Relaxed structures from a DFT study of Co on Ti's site in Pb2ZrTiO6 (R3m)

They can include metastable forms and reference structures, such as a clean host or a free molecule. Learned potentials proposed many of the starting structures, and made any amorphous part.

A periodic cell (CoO36Pb12Ti5Zr6, charge +1, net moment 4 μB), relaxed in HSE06 with forces of up to 0.13 eV/Å left:
60
Lattice="5.7339 -6.621 -4.7477 -2.867 8.2762 -4.7477 5.7339 6.621 4.7477" pbc="T T T"
O 4.122 2.498 -7.601
Pb 2.898 4.808 -7.171
Co 2.721 1.658 -6.353
O 3.976 0.971 -5.39
O 5.667 -1.596 -5.313
O 2.802 3.401 -5.297
O 7.16 5.73 -5.335
O 4.331 5.833 -5.263
O 1.39 5.86 -5.284
Pb 0.037 3.326 -4.755
Pb 5.791 3.293 -4.757
Pb 2.956 -1.684 -4.717
Pb 2.851 8.259 -4.734
Zr 2.913 4.921 -3.89
Zr 8.608 4.967 -3.857
Zr 5.886 -0.072 -3.816
O 4.207 -0.782 -2.898
O 5.609 1.732 -2.911
O 7.086 4.017 -2.883
O 2.755 6.711 -2.862
O 8.499 6.732 -2.938
O 4.239 8.997 -2.864
O 1.508 9.072 -2.878
O 7.308 -0.857 -2.799
O 4.39 4.136 -2.831
O 1.281 4.212 -2.845
O 7.254 9.089 -2.791
Pb 3.067 1.533 -2.456
Pb 0.267 6.519 -2.513
Pb 5.683 6.605 -2.463
Pb 8.768 1.764 -2.432
Ti 2.876 -1.672 -1.487
Ti 0.053 3.32 -1.471
Ti 5.77 3.312 -1.488
Ti 2.881 8.287 -1.469
Ti 8.609 -1.65 -1.446
O 7.137 7.557 -0.671
O 2.838 0.02 -0.577
O 4.296 2.51 -0.562
O 7.158 2.456 -0.554
O 5.743 4.965 -0.581
O 4.265 7.424 -0.569
O 1.365 7.498 -0.57
O 2.863 9.914 -0.577
O 4.29 12.437 -0.578
O 8.704 -0.022 -0.518
O 10.039 2.509 -0.545
O 1.406 2.555 -0.531
Pb 3.02 4.853 -0.024
Zr 2.847 1.631 0.895
Zr 8.584 1.643 0.872
Zr 5.747 6.615 0.901
O 7.267 5.762 1.842
O 2.872 3.398 1.874
O 8.638 3.417 1.863
O 4.284 5.71 1.886
O 5.715 8.388 1.878
O 4.329 10.668 1.881
Pb 5.682 3.323 2.324
Pb 5.771 6.567 4.702

A periodic cell (CoO36Pb12Ti5Zr6, charge +3, net moment 2 μB), relaxed in HSE06:
60
Lattice="5.7339 -6.621 -4.7477 -2.867 8.2762 -4.7477 5.7339 6.621 4.7477" pbc="T T T"
O 4.233 2.365 -7.657
O 2.971 0.11 -7.506
O 1.653 2.465 -7.512
Co 3.043 1.728 -6.415
O 4.523 1.136 -5.394
O 3.336 3.34 -5.401
O 5.708 -1.598 -5.347
O 1.902 1.084 -5.301
O 1.435 5.78 -5.321
O 7.232 5.911 -5.32
O 4.353 5.868 -5.185
Pb 5.314 3.023 -4.463
Zr 8.554 5.008 -3.919
Zr 5.738 -0.108 -3.834
Zr 2.732 5.013 -3.842
O 6.892 3.893 -3.311
O 4.295 9.013 -2.953
O 4.159 -0.906 -2.907
O 1.274 4.113 -2.873
O 7.19 -0.918 -2.812
O 5.541 1.683 -2.782
O 4.304 4.09 -2.835
O 2.936 6.683 -2.782
O 1.544 9.03 -2.816
Pb 5.403 6.627 -2.575
Pb 5.955 -3.313 -2.452
Pb 2.631 1.428 -2.483
Pb -0.113 6.574 -2.485
Pb 8.586 1.705 -2.417
Ti 2.913 -1.698 -1.5
Ti 0.001 3.293 -1.508
Ti 8.621 -1.661 -1.419
Ti 5.663 3.306 -1.393
Ti 2.784 8.328 -1.44
O 5.823 5.026 -0.653
O 2.846 0.03 -0.608
O 8.632 0.027 -0.555
O 1.419 2.519 -0.555
O 7.17 2.538 -0.619
O 4.404 7.539 -0.593
O 3.049 10.005 -0.637
O 10.045 2.523 -0.546
O 4.309 12.482 -0.522
O 4.346 2.6 -0.378
O 1.487 7.617 -0.396
Pb 5.537 9.882 -0.055
Pb 5.878 0.062 -0.044
Pb 2.77 4.829 -0.009
Pb 8.545 4.874 -0.011
Zr 2.931 1.615 0.889
Zr 8.753 1.622 0.934
Zr 5.58 6.559 0.882
O 4.161 5.692 1.845
O 7.219 5.823 1.839
O 2.734 3.349 1.941
O 8.484 3.408 1.89
O 5.743 8.339 1.886
O 4.272 10.665 1.856
Pb 5.85 3.294 2.284
Pb 5.787 6.564 4.643

A periodic cell (CoO36Pb12Ti5Zr6, net moment 3 μB), relaxed in HSE06:
60
Lattice="5.7339 -6.621 -4.7477 -2.867 8.2762 -4.7477 5.7339 6.621 4.7477" pbc="T T T"
O 4.294 2.457 -7.703
Pb 2.991 4.861 -7.174
Co 2.782 1.609 -6.282
O 4.247 0.927 -5.357
O 2.976 3.234 -5.371
O 5.666 -1.639 -5.334
O 4.327 5.741 -5.323
O 1.44 5.772 -5.336
O 7.184 5.831 -5.307
Pb 5.525 3.223 -4.825
Pb 2.871 -1.639 -4.745
Zr 5.759 -0.028 -3.857
Zr 2.824 4.997 -3.862
Zr 8.526 4.958 -3.855
O 7.209 -0.881 -2.854
O 4.163 -0.845 -2.897
O 5.674 1.742 -2.889
O 4.33 4.044 -2.899
O 1.34 4.059 -2.88
O 2.933 6.699 -2.87
O 4.276 9.034 -2.867
O 1.576 9.059 -2.867
O 7.073 4.102 -2.806
O 8.682 6.741 -2.826
O 7.301 9.055 -2.786
Pb 2.981 1.744 -2.471
Pb 8.702 1.642 -2.407
Pb -0.2 6.675 -2.449
Pb 5.625 6.656 -2.402
Ti 8.637 -1.672 -1.47
Ti 2.919 -1.632 -1.48
Ti 0.033 3.329 -1.486
Ti 5.788 3.32 -1.502
Ti 2.813 8.302 -1.468
O 2.855 -0.016 -0.574
O 8.566 -0.017 -0.552
O 1.411 2.507 -0.571
O 4.297 2.468 -0.614
O 10.039 2.472 -0.559
O 5.65 4.94 -0.561
O 4.27 7.436 -0.572
O 7.16 7.399 -0.568
O 1.423 7.469 -0.555
O 7.131 2.463 -0.531
O 2.921 9.928 -0.541
O 4.33 12.421 -0.544
Pb 0.152 0.035 -0.015
Pb 5.857 0.042 -0.006
Pb 2.919 5.003 -0.008
Pb 5.642 9.974 -0.002
Zr 8.669 1.646 0.902
Zr 2.967 1.687 0.862
Zr 5.737 6.642 0.888
O 2.869 3.426 1.869
O 8.566 3.394 1.872
O 7.179 5.684 1.892
O 4.176 5.783 1.873
O 5.643 8.378 1.881
O 4.358 10.738 1.862
Pb 5.893 3.393 2.329

A periodic cell (CoO36Pb12Ti5Zr6, net moment 5 μB), relaxed in HSE06:
60
Lattice="5.7339 -6.621 -4.7477 -2.867 8.2762 -4.7477 5.7339 6.621 4.7477" pbc="T T T"
O 4.264 2.467 -7.643
Co 2.813 1.66 -6.187
O 5.659 -1.65 -5.33
O 4.303 0.871 -5.343
O 2.921 3.299 -5.336
O 1.445 5.806 -5.32
O 4.335 5.765 -5.311
O 7.181 5.823 -5.321
Pb 5.592 3.261 -4.764
Pb 2.902 -1.656 -4.738
Pb -2.783 8.281 -4.703
Zr 5.755 -0.019 -3.866
Zr 8.528 4.95 -3.876
Zr 2.81 4.993 -3.857
O 4.171 -0.85 -2.891
O 7.204 -0.915 -2.859
O 5.655 1.736 -2.876
O 1.333 4.076 -2.864
O 4.333 4.061 -2.897
O 7.056 4.067 -2.856
O 2.975 6.711 -2.859
O 8.718 6.699 -2.884
O 1.557 9.037 -2.86
O 7.279 9.03 -2.861
O 4.264 9.055 -2.89
Pb -0.246 6.639 -2.459
Pb 5.884 -3.371 -2.431
Pb 2.974 1.709 -2.433
Pb 8.696 1.656 -2.422
Pb 5.576 6.675 -2.436
Ti 8.625 -1.668 -1.475
Ti 2.917 -1.636 -1.479
Ti 0.036 3.318 -1.489
Ti 5.773 3.329 -1.492
Ti 2.813 8.285 -1.476
O 2.854 -0.007 -0.569
O 8.564 -0.007 -0.577
O 1.408 2.514 -0.553
O 4.289 2.485 -0.588
O 10.019 2.493 -0.587
O 5.675 4.967 -0.581
O 4.323 7.472 -0.586
O 7.22 7.456 -0.556
O 2.922 9.927 -0.572
O 4.345 12.387 -0.574
O 7.123 2.482 -0.549
O 1.476 7.456 -0.52
Pb 5.837 0.048 -0.013
Pb 2.894 4.968 -0.007
Pb 5.629 9.963 -0.01
Zr 2.939 1.658 0.884
Zr 8.667 1.651 0.882
Zr 5.724 6.624 0.898
O 4.358 10.718 1.843
O 2.848 3.412 1.874
O 8.583 3.405 1.86
O 7.192 5.696 1.881
O 4.174 5.776 1.857
O 5.662 8.372 1.877
Pb 5.901 3.362 2.316

A periodic cell (CoO36Pb12Ti5Zr6, charge +4, net moment 3 μB), relaxed in DD-RSH-CAM with forces of up to 0.13 eV/Å left:
60
Lattice="5.7339 -6.621 -4.7477 -2.867 8.2762 -4.7477 5.7339 6.621 4.7477" pbc="T T T"
O 4.343 2.215 -7.715
O 1.759 2.82 -7.479
Pb 3.19 4.683 -7.077
Co 2.974 1.669 -6.493
O 4.107 0.63 -5.375
O 4.059 5.957 -5.37
O 5.953 -1.58 -5.31
O 1.511 1.161 -5.32
O 3.663 3.238 -5.349
O 1.299 5.621 -5.274
O 6.711 5.24 -5.23
Pb 5.782 3.305 -4.577
Zr 8.649 5.014 -3.886
Zr 5.744 -0.072 -3.774
Zr 2.883 5.039 -3.815
O 5.516 1.808 -2.939
O 7.209 3.845 -2.938
O 1.447 3.972 -2.914
O 4.591 4.308 -2.929
O 8.356 6.761 -2.936
O 1.618 9.161 -2.918
O 4.241 -0.966 -2.833
O 7.307 -0.735 -2.802
O 2.74 6.702 -2.771
O 4.302 9.018 -2.846
Pb 2.662 1.529 -2.596
Pb 8.562 1.873 -2.466
Pb 5.731 6.55 -2.46
Pb 0.148 6.712 -2.443
Ti 2.957 -1.719 -1.488
Ti -0.007 3.304 -1.48
Ti 2.952 8.404 -1.501
Ti 8.53 -1.605 -1.445
Ti 5.696 3.312 -1.428
O 2.884 -0.029 -0.614
O 1.363 2.448 -0.602
O 7.109 2.393 -0.556
O 9.982 2.618 -0.558
O 5.867 4.995 -0.578
O 3.091 9.981 -0.593
O 4.151 12.584 -0.602
O 4.278 2.642 -0.523
O 4.175 7.42 -0.504
O 1.106 8.028 -0.524
O 8.687 -0.153 -0.374
Pb 0.206 -0.04 -0.155
Pb 2.681 4.756 -0.065
Pb 5.875 0.06 -0.043
Pb 8.493 4.971 0.055
Pb 5.723 9.905 0.057
Zr 2.949 1.557 0.794
Zr 8.685 1.69 0.887
Zr 5.495 6.552 0.962
O 2.465 3.321 1.81
O 8.388 3.45 1.844
O 7.238 5.936 1.752
O 4.424 10.776 1.845
O 5.638 8.353 1.906
O 4.25 5.499 2.076
Pb 5.825 3.263 2.275

A periodic cell (CoO36Pb12Ti5Zr6, charge +4, net moment 7 μB), relaxed in DD-RSH-CAM with forces of up to 0.16 eV/Å left:
60
Lattice="5.7339 -6.621 -4.7477 -2.867 8.2762 -4.7477 5.7339 6.621 4.7477" pbc="T T T"
O 4.332 2.202 -7.728
O 1.702 2.876 -7.435
Pb 3.183 4.706 -7.08
Co 2.984 1.654 -6.473
O 4.057 5.989 -5.367
O 5.964 -1.589 -5.307
O 4.103 0.596 -5.275
O 1.464 1.15 -5.284
O 3.708 3.292 -5.322
O 1.293 5.618 -5.262
O 6.716 5.243 -5.239
Pb 5.794 3.304 -4.571
Zr 8.646 5.002 -3.9
Zr 5.739 -0.068 -3.768
Zr 2.89 5.026 -3.821
O 8.338 6.742 -2.977
O 5.513 1.807 -2.931
O 7.209 3.837 -2.939
O 1.448 3.975 -2.915
O 4.6 4.324 -2.909
O 4.292 9.01 -2.857
O 1.608 9.144 -2.92
O 4.256 -0.989 -2.815
O 7.318 -0.739 -2.809
O 2.734 6.694 -2.772
Pb 2.665 1.526 -2.583
Pb 8.569 1.861 -2.47
Pb 5.715 6.541 -2.469
Pb 0.182 6.684 -2.437
Ti 2.961 -1.723 -1.488
Ti -0.006 3.304 -1.48
Ti 2.949 8.403 -1.515
Ti 8.538 -1.601 -1.448
Ti 5.697 3.314 -1.431
O 2.878 -0.029 -0.624
O 1.368 2.449 -0.602
O 7.117 2.399 -0.558
O 9.979 2.627 -0.562
O 5.887 4.996 -0.578
O 3.091 9.981 -0.61
O 4.143 12.583 -0.619
O 4.279 2.643 -0.521
O 4.168 7.419 -0.509
O 1.101 8.023 -0.531
O 8.691 -0.144 -0.382
Pb 0.21 -0.067 -0.184
Pb 5.877 0.051 -0.058
Pb 2.685 4.756 -0.074
Pb 8.493 4.982 0.062
Pb 5.723 9.898 0.054
Zr 2.95 1.555 0.789
Zr 8.671 1.7 0.877
Zr 5.502 6.563 0.944
O 7.249 5.957 1.748
O 2.466 3.318 1.813
O 8.367 3.47 1.831
O 4.432 10.776 1.839
O 5.635 8.35 1.912
O 4.269 5.504 2.08
Pb 5.819 3.274 2.26

A periodic cell (CoO36Pb12Ti5Zr6, charge +3), relaxed in DD-RSH-CAM:
60
Lattice="5.7339 -6.621 -4.7477 -2.867 8.2762 -4.7477 5.7339 6.621 4.7477" pbc="T T T"
O 4.294 2.266 -7.654
O 1.659 2.573 -7.509
Co 2.956 1.749 -6.368
O 3.366 3.349 -5.416
O 7.189 5.846 -5.435
O 5.762 -1.608 -5.314
O 4.366 0.997 -5.265
O 1.366 5.733 -5.258
O 4.29 5.999 -5.197
Pb 3.167 8.135 -4.791
Pb 5.28 2.86 -4.522
Zr 8.453 4.909 -4.009
Zr 5.709 -0.162 -3.808
Zr 2.824 5.027 -3.795
O 6.835 3.782 -3.428
O 4.704 8.511 -2.977
O 4.267 3.953 -2.892
O 1.257 4.122 -2.869
O 4.149 -0.935 -2.847
O 7.238 -0.891 -2.834
O 2.698 6.682 -2.753
O 8.075 6.678 -2.806
O 1.691 9.116 -2.847
O 5.513 1.634 -2.727
Pb 2.793 1.436 -2.468
Pb 6.046 -3.388 -2.446
Pb 8.582 1.737 -2.421
Pb -0.003 6.459 -2.438
Pb 6.016 7.082 -2.123
Ti 2.93 -1.735 -1.474
Ti 8.636 -1.601 -1.475
Ti 0.065 3.276 -1.467
Ti 5.644 3.3 -1.499
Ti 2.749 8.275 -1.424
O 5.888 5.196 -0.966
O 8.692 0.076 -0.669
O 3.079 9.982 -0.714
O 2.873 0.017 -0.598
O 7.159 2.635 -0.642
O 4.321 7.481 -0.58
O 1.397 2.486 -0.536
O 10.041 2.578 -0.524
O 7.194 7.724 -0.486
O 4.245 12.542 -0.504
O 4.335 2.711 -0.411
O 1.361 7.725 -0.414
Pb 0.19 -0.064 -0.075
Pb 2.87 4.829 -0.007
Pb 8.487 4.959 -0.029
Pb 5.595 10.025 0.001
Zr 2.989 1.553 0.917
Zr 8.842 1.713 0.877
Zr 5.655 6.713 0.927
O 4.223 5.636 1.775
O 7.19 5.795 1.82
O 2.714 3.317 1.918
O 8.449 3.373 1.927
O 4.206 10.802 1.86
O 5.627 8.393 1.976
Pb 5.76 3.414 2.26

A periodic cell (CoO36Pb12Ti5Zr6, charge +3, net moment 4 μB), relaxed in DD-RSH-CAM with forces of up to 0.22 eV/Å left:
60
Lattice="5.7339 -6.621 -4.7477 -2.867 8.2762 -4.7477 5.7339 6.621 4.7477" pbc="T T T"
O 4.28 2.184 -7.677
O 1.637 2.625 -7.579
Co 2.946 1.774 -6.318
O 7.185 5.805 -5.497
O 5.777 -1.615 -5.31
O 3.439 3.46 -5.347
O 4.441 1.034 -5.17
O 1.374 5.74 -5.249
O 4.297 6.06 -5.165
Pb 3.138 8.139 -4.797
Pb 5.321 2.883 -4.473
Zr 8.448 4.905 -4.046
Zr 5.715 -0.15 -3.806
Zr 2.853 5.014 -3.789
O 6.867 3.763 -3.41
O 4.686 8.519 -2.992
O 1.267 4.133 -2.865
O 7.917 6.587 -2.904
O 4.174 -0.941 -2.838
O 7.25 -0.908 -2.831
O 4.301 3.985 -2.833
O 1.66 9.107 -2.831
O 5.536 1.641 -2.676
O 2.693 6.684 -2.747
Pb 0.043 6.406 -2.477
Pb 6.015 -3.33 -2.439
Pb 2.793 1.406 -2.449
Pb 8.595 1.734 -2.431
Pb 5.964 7.037 -2.151
Ti 2.928 -1.734 -1.475
Ti 8.629 -1.593 -1.482
Ti 0.064 3.271 -1.47
Ti 5.636 3.29 -1.452
Ti 2.747 8.261 -1.436
O 5.888 5.193 -0.908
O 8.715 0.088 -0.689
O 3.099 9.975 -0.743
O 2.885 0.02 -0.602
O 7.166 2.647 -0.617
O 10.019 2.61 -0.555
O 4.344 7.471 -0.604
O 1.381 2.461 -0.537
O 7.202 7.708 -0.531
O 4.244 12.551 -0.514
O 4.327 2.7 -0.374
O 1.415 7.714 -0.369
Pb 0.145 -0.064 -0.087
Pb 2.862 4.825 -0.01
Pb 8.483 4.93 -0.028
Pb 5.58 10.027 -0.002
Zr 8.804 1.723 0.847
Zr 2.965 1.543 0.925
Zr 5.66 6.693 0.913
O 4.219 5.639 1.762
O 7.211 5.827 1.825
O 4.223 10.83 1.832
O 2.678 3.293 1.921
O 8.447 3.398 1.92
O 5.62 8.398 1.947
Pb 5.745 3.393 2.235

A periodic cell (CoO36Pb12Ti5Zr6, charge +2, net moment 3 μB), relaxed in DD-RSH-CAM with forces of up to 0.11 eV/Å left:
60
Lattice="5.7339 -6.621 -4.7477 -2.867 8.2762 -4.7477 5.7339 6.621 4.7477" pbc="T T T"
O 4.193 2.377 -7.481
Co 2.882 1.499 -6.42
O 1.41 5.68 -5.375
O 5.837 -1.797 -5.278
O 4.239 0.322 -5.274
O 2.908 2.992 -5.281
O 4.296 5.694 -5.331
O 7.134 5.776 -5.312
Pb 5.752 3.416 -4.711
Pb 2.905 -1.098 -4.414
Zr 5.884 0.064 -3.856
Zr 8.594 4.98 -3.892
Zr 2.877 5.118 -3.848
O 5.712 1.779 -2.933
O 1.405 4.051 -2.903
O 4.319 4.07 -2.868
O 7.062 4.131 -2.861
O 8.601 6.725 -2.923
O 2.863 6.778 -2.858
O 7.106 9.005 -2.928
O 4.185 9.193 -2.882
O 7.214 -0.989 -2.822
O 4.312 -0.847 -2.768
O 1.553 -0.733 -2.796
O 1.541 9.143 -2.831
Pb 5.712 -3.042 -2.5
Pb 8.684 1.73 -2.452
Pb 5.81 6.773 -2.451
Pb 2.965 1.941 -2.433
Pb -0.035 6.478 -2.376
Ti 8.584 -1.643 -1.47
Ti 0.04 3.272 -1.484
Ti 5.771 3.369 -1.483
Ti 2.874 8.298 -1.501
Ti 2.848 -1.583 -1.363
O 10.085 2.349 -0.663
O 7.113 2.392 -0.664
O 8.569 -0.034 -0.563
O 1.442 2.399 -0.567
O 4.301 2.449 -0.568
O 7.34 7.098 -0.592
O 1.446 7.45 -0.568
O 4.363 7.511 -0.612
O 4.353 12.334 -0.608
O 5.7 4.893 -0.485
O 2.847 9.918 -0.533
O 2.902 -0.116 -0.372
Pb 11.351 0.08 -0.031
Pb 5.683 0.238 -0.046
Pb 2.924 4.835 0
Pb 5.683 10.003 0.014
Zr 8.568 1.71 0.79
Zr 5.65 6.635 0.886
Zr 2.785 1.59 0.961
O 8.621 3.683 1.405
O 5.697 8.398 1.789
O 2.909 3.392 1.856
O 4.183 5.78 1.905
O 4.395 10.749 1.877
Pb 5.603 3.219 2.295

A periodic cell (CoO36Pb12Ti5Zr6, charge +2, net moment 5 μB), relaxed in DD-RSH-CAM:
60
Lattice="5.7339 -6.621 -4.7477 -2.867 8.2762 -4.7477 5.7339 6.621 4.7477" pbc="T T T"
O 4.208 2.45 -7.501
Co 2.862 1.477 -6.428
O 1.417 5.69 -5.384
O 5.828 -1.775 -5.293
O 4.184 0.341 -5.301
O 4.302 5.692 -5.342
O 7.136 5.762 -5.323
O 2.931 3.035 -5.211
Pb -0.041 3.387 -4.75
Pb 5.742 3.412 -4.731
Pb 2.863 -1.103 -4.402
Zr 5.864 0.066 -3.873
Zr 8.589 4.953 -3.904
Zr 2.88 5.107 -3.861
O 8.6 6.717 -2.968
O 5.699 1.779 -2.947
O 1.394 4.073 -2.912
O 4.334 4.094 -2.857
O 2.867 6.772 -2.862
O 7.149 9 -2.883
O 4.219 9.167 -2.877
O 7.198 -0.971 -2.827
O 4.292 -0.842 -2.792
O 7.077 4.118 -2.844
O 1.572 9.161 -2.844
Pb 5.726 -3.014 -2.515
Pb 8.67 1.744 -2.439
Pb 2.976 1.951 -2.435
Pb -0.033 6.456 -2.395
Pb 5.749 6.733 -2.433
Ti 8.6 -1.64 -1.474
Ti 0.036 3.274 -1.491
Ti 5.783 3.367 -1.477
Ti 2.862 8.294 -1.509
Ti 2.841 -1.582 -1.358
O 7.123 2.371 -0.653
O 10.103 2.349 -0.648
O 1.466 2.425 -0.595
O 4.317 2.429 -0.598
O 1.431 7.449 -0.582
O 4.343 7.482 -0.602
O 4.362 12.327 -0.594
O 8.59 -0.041 -0.539
O 5.695 4.867 -0.459
O 7.28 7.056 -0.544
O 2.86 9.904 -0.538
O 2.9 -0.114 -0.368
Pb 11.381 0.079 -0.025
Pb 5.701 0.23 -0.049
Pb 2.914 4.857 -0.002
Zr 8.594 1.688 0.806
Zr 5.641 6.64 0.906
Zr 2.806 1.609 0.951
O 8.606 3.674 1.4
O 2.918 3.411 1.844
O 5.7 8.407 1.794
O 4.166 5.784 1.92
O 4.395 10.75 1.885
O 7.266 5.874 1.986
Pb 5.615 3.226 2.293

A periodic cell (CoO36Pb12Ti5Zr6, charge +1, net moment 2 μB), relaxed in DD-RSH-CAM with forces of up to 0.12 eV/Å left:
60
Lattice="5.7339 -6.621 -4.7477 -2.867 8.2762 -4.7477 5.7339 6.621 4.7477" pbc="T T T"
O 4.142 2.513 -7.637
Co 2.726 1.715 -6.425
O 5.686 -1.628 -5.329
O 4.117 0.882 -5.273
O 2.566 3.381 -5.278
O 4.293 5.767 -5.328
O 7.137 5.772 -5.317
O 1.379 5.867 -5.278
Pb 5.929 3.312 -4.753
Pb 2.911 -1.693 -4.68
Pb 0.356 3.155 -4.594
Zr 2.988 4.989 -3.857
Zr 8.687 4.968 -3.875
Zr 5.821 -0.045 -3.841
O 4.222 -0.857 -2.874
O 7.274 -0.896 -2.859
O 5.688 1.729 -2.9
O 7.121 4.044 -2.907
O 4.411 4.094 -2.857
O 1.36 4.155 -2.856
O 8.51 6.692 -2.876
O 1.467 9.03 -2.913
O 7.202 9.05 -2.918
O 2.748 6.719 -2.85
O 4.192 9.041 -2.848
Pb 0.285 6.598 -2.497
Pb 5.699 -3.317 -2.386
Pb 3.023 1.581 -2.402
Pb 8.702 1.687 -2.415
Pb 5.861 6.638 -2.417
Ti 2.868 -1.666 -1.473
Ti 8.614 -1.647 -1.478
Ti 5.755 3.309 -1.508
Ti 2.908 8.285 -1.462
Ti 0.033 3.332 -1.439
O 2.838 0.017 -0.595
O 8.619 -0.013 -0.573
O 1.422 2.546 -0.551
O 4.331 2.474 -0.591
O 7.164 2.476 -0.586
O 10.041 2.505 -0.595
O 5.743 4.955 -0.585
O 1.368 7.481 -0.584
O 6.952 7.588 -0.583
O 2.753 9.938 -0.595
O 4.263 12.46 -0.593
O 4.188 7.442 -0.512
Pb 0.02 -0.016 -0.021
Pb 5.664 0.039 0.01
Pb 2.952 4.93 0.01
Zr 8.542 1.641 0.866
Zr 2.815 1.666 0.897
Zr 5.756 6.579 0.876
O 7.266 5.728 1.833
O 4.449 10.629 1.779
O 2.908 3.417 1.867
O 8.636 3.405 1.856
O 4.231 5.733 1.893
O 5.796 8.376 1.869
Pb 5.682 3.32 2.354

A periodic cell (CoO36Pb12Ti5Zr6, charge +1, net moment 6 μB), relaxed in DD-RSH-CAM with forces of up to 0.20 eV/Å left:
60
Lattice="5.7339 -6.621 -4.7477 -2.867 8.2762 -4.7477 5.7339 6.621 4.7477" pbc="T T T"
O 4.095 2.485 -7.552
Pb 2.742 4.975 -7.111
Co 2.781 1.66 -6.389
O 5.682 -1.634 -5.319
O 2.552 3.386 -5.25
O 4.285 5.775 -5.318
O 7.134 5.785 -5.32
O 1.36 5.857 -5.271
O 4.186 0.861 -5.235
Pb 5.949 3.289 -4.763
Pb 2.913 -1.67 -4.69
Pb 0.34 3.236 -4.58
Zr 8.687 4.962 -3.909
Zr 5.832 -0.049 -3.831
Zr 3.001 4.996 -3.83
O 7.155 9.031 -2.961
O 4.247 -0.869 -2.854
O 7.295 -0.917 -2.861
O 5.706 1.723 -2.895
O 7.141 4.036 -2.919
O 4.425 4.088 -2.853
O 8.501 6.676 -2.896
O 1.421 9.015 -2.911
O 4.148 9.066 -2.869
O 1.373 4.19 -2.816
O 2.758 6.731 -2.842
Pb 0.322 6.617 -2.483
Pb 2.984 1.56 -2.392
Pb 8.657 1.709 -2.411
Pb 5.935 6.636 -2.45
Ti 2.839 -1.658 -1.473
Ti 8.586 -1.65 -1.481
Ti 5.732 3.311 -1.505
Ti 2.936 8.284 -1.468
Ti 0.04 3.339 -1.437
O 2.837 0.023 -0.586
O 8.619 -0.017 -0.588
O 4.32 2.478 -0.572
O 7.157 2.472 -0.608
O 10.036 2.499 -0.624
O 5.764 4.955 -0.587
O 1.406 7.469 -0.566
O 7.076 7.52 -0.634
O 2.731 9.943 -0.612
O 4.259 12.44 -0.618
O 1.404 2.531 -0.528
O 4.254 7.496 -0.526
Pb 11.364 -0.006 -0.015
Pb 5.619 0.062 0.006
Pb 2.967 4.909 0.025
Zr 5.767 6.6 0.848
Zr 2.761 1.642 0.92
Zr 8.514 1.656 0.866
O 7.291 5.757 1.826
O 5.869 8.389 1.84
O 4.468 10.628 1.75
O 2.919 3.398 1.868
O 8.638 3.414 1.856
O 4.268 5.73 1.874
Pb 5.631 3.331 2.324

A periodic cell (CoO36Pb12Ti5Zr6, net moment 1 μB), relaxed in DD-RSH-CAM with forces of up to 0.17 eV/Å left:
60
Lattice="5.7339 -6.621 -4.7477 -2.867 8.2762 -4.7477 5.7339 6.621 4.7477" pbc="T T T"
O 4.202 2.361 -7.558
Co 2.871 1.568 -6.397
O 5.761 -1.71 -5.345
O 4.308 0.707 -5.33
O 1.43 5.825 -5.309
O 4.295 5.752 -5.316
O 7.145 5.788 -5.328
O 2.893 3.296 -5.239
Pb 2.883 -1.532 -4.753
Pb 8.58 8.218 -4.754
Pb 0.002 3.317 -4.723
Pb 5.684 3.337 -4.683
Zr 5.73 0.054 -3.906
Zr 8.594 4.897 -3.892
Zr 2.879 5.087 -3.814
O 8.614 6.638 -2.954
O 4.285 -0.965 -2.874
O 7.197 -0.958 -2.888
O 5.685 1.748 -2.88
O 1.407 4.023 -2.92
O 4.355 4.08 -2.851
O 7.07 4.052 -2.88
O 7.206 8.95 -2.896
O 1.503 9.083 -2.881
O 4.218 9.083 -2.903
O 2.866 6.773 -2.824
Pb 5.653 -2.999 -2.439
Pb 8.657 1.618 -2.382
Pb 2.912 1.792 -2.401
Pb -0.133 6.662 -2.398
Pb 5.854 6.786 -2.409
Ti 8.611 -1.678 -1.483
Ti 2.837 -1.619 -1.467
Ti 0.02 3.297 -1.488
Ti 5.749 3.346 -1.462
Ti 2.876 8.248 -1.48
O 2.843 -0.012 -0.555
O 8.599 -0.031 -0.603
O 7.138 2.445 -0.574
O 1.431 2.472 -0.571
O 4.307 2.461 -0.561
O 10.054 2.45 -0.592
O 7.207 7.417 -0.599
O 4.317 7.493 -0.572
O 2.882 9.944 -0.616
O 4.3 12.417 -0.591
O 5.75 4.934 -0.541
O 1.472 7.467 -0.536
Pb 5.716 0.163 0.004
Pb 2.878 4.985 0.041
Zr 2.82 1.652 0.918
Zr 8.627 1.695 0.886
Zr 5.768 6.626 0.871
O 4.406 10.69 1.844
O 2.88 3.407 1.861
O 8.613 3.398 1.883
O 4.208 5.779 1.864
O 7.286 5.758 1.867
O 5.719 8.363 1.854
Pb 5.761 3.252 2.321
